Simulation summary

| compound | symmetry | case | functional | remark | top zone-centre optical mode [cm^-1] | measured |
|---|---|---|---|---|---|---|
| wurtzite BP | P63mc | +1% biaxial strain in the (0001) plane, other dimensions held | SCAN | without LO-TO splitting | 805 | unstrained BP (zinc blende, F-43m): highest zone-centre phonon 794 cm⁻¹ (300 K, Raman scattering) |
| BeCo | No. 221 | - | DFT (LDA) | doubtful; without LO-TO splitting | 571 | - |
| TiCo2Al | No. 123 | uniaxial strain ∥ [001]: -2.4% | DFT-PBE | without LO-TO splitting | 413 | - |
| GaTe (gallium telluride) | - | atomically thin sheet, in-plane uniaxial ε = +1%, ⊥ shortest lattice translation | PBEsol+D3(BJ) | without LO-TO splitting | 301 | - |
| 4H-germanium carbide | No. 186 | -1% equibiaxial strain in (0001) | MACE-MPA-0 (machine-learned potential) | without LO-TO splitting | 696 | - |
| FePtPdNi | Pmmm | - | PET-OMat-S (machine-learned potential) | without LO-TO splitting | 224 | - |
| LiBaAs | No. 187 | -2.4% equibiaxial strain in (0001) | SevenNet-l3i5 (machine-learned potential) | without LO-TO splitting | 357 | - |
| TiSiO4 | Cmmm | - | DFT-PBE | without LO-TO splitting | 827 | - |